DFT results

| Compound | Symmetry | Functional | Remark | net magnetic moment μ [Bohr magnetons per atom] | experiment |
|---|---|---|---|---|---|
| KEuSiS4 | P2_1 | r²SCAN+D4 | - | 0.86 | - |
| Cu2NiSn | Fm-3m | r²SCAN0 | - | 0.00 | - |
| C16 Zr2Ni | I4/mcm | r²SCAN-L | - | 0.00 | - |
| lead hexaferrite (PbFe12O19) | P6_3/mmc | B3LYP | - | 0.62 | saturation moment per atom 0.613 μB (M-type hexagonal ferrite, per formula unit, at 0 K) |
| bcc Fe | Im-3m | revTPSS | - | 2.14 | saturation moment per atom 2.22 μB (magnetization) |
| corundum-type V2O3 | R-3c | B3LYP | in its own antiferromagnetic order | 0.00 | - |
| SrMn2As2 | P-3m1 | r²SCAN0 | in its own antiferromagnetic order | 0.00 | - |
| cubic Laves phase LaPt2 | - | BLYP | - | 0.00 | - |
| titanium(III) oxychloride (TiOCl) | Pmmn | rev-vdW-DF2 | - | 0.00 | - |
| BaFe2Se3 | Pnma | r²SCAN+D4 | in its own antiferromagnetic order | 0.00 | - |
| Mn3B4 | Immm | optB88-vdW | - | 0.30 | - |
| szomolnokite (FeSO4·H2O) | C2/c | HSE06+D3 | D3 may have made this false; in its own antiferromagnetic order | 0.00 | - |